Computed values

Within SevenNet-l3i5 (machine-learned potential), CsRbTiCl6 in #216 is found to have a formation enthalpy of -1.87 eV per atom. HfZrO4 in #14 (+1.12% shear strain between [001] and [010]) was studied in HSE06@PBE, where its computed band gap equals 5.75 eV. CsLaSi4 in #47 was studied in DFT-PBEsol, where its mean atomic volume equals 27.1 Å^3/atom. SnMoO5 in #38 was studied in DFT-PBEsol, where its lattice parameter a equals 3.790 Å, its b-axis lattice constant equals 3.783 Å, its lattice constant c equals 13.59 Å, its crystal density equals 5.022 g cm⁻³ and its average nearest-neighbor distance equals 1.889 Å. ZrWN2 in P4/mmm (at 3 GPa) was studied in DFT-PBEsol, where its relative volume change equals -0.909 %. Within GLLB-SC, Ba3Si6N2O12 in #147 is found to have a computed band gap of 8.24 eV. Experiment gives it an optical gap of 5.25 eV (powder, Tauc plot with exponent 1/2, diffuse reflectance). Within DFT-PBEsol, ScLuO3 in #156 (-2% uniaxial strain along [1-100]) is found to have a mean atomic volume of 11.6 Å^3/atom. Within DFT-PBEsol, a nanosheet of ScBCO (remark: doubtful) is found to have an IP of 4.69 eV. Sr2PbO4 in #55 was studied in MACE-MPA-0 (machine-learned potential), where its mean atomic volume equals 16.1 Å^3/atom. Experiment gives it a volume of 15.47 Å³/atom (diffraction). Within DFT-PBE, wurtzite GaAs is found to have a lowest Γ-point phonon frequency excluding acoustic modes (imaginary reported as negative) of 50.52 cm^-1. Ni3Cu3Sn2 in Pm (-3% uniaxial strain along [100]) was studied in DFT-r2SCAN, where its N(E) within ~0.2 eV of E_F equals 0.445 states/eV per atom, its energy relative to the unstrained structure equals 3.296 meV per atom and its uniaxial tensile stress (negative in compression) equals -2.720 GPa. Within rev-vdW-DF2, Pb2SiC in #187 is found to have a formation enthalpy of 2.08 eV per atom. InScN2 in P3m1 was studied in SevenNet-0 (machine-learned potential), where its formation enthalpy equals -0.83 eV per atom. Within DFT-PBE, Sr2TiFeO6 in #123 is found to have a net magnetic moment μ of 0.34 μ_B/atom. Within TPSS, Ge3Si in P-6m2 (+3% uniaxial strain along [0001]) (remark: doubtful: the gap is so narrow that the bands may be crossed or inverted) is found to have a computed band gap of 0.02 eV. Ga2B2N3P in #156 was studied in GW (G0W0 from PBE), where its computed band gap equals 2.00 eV.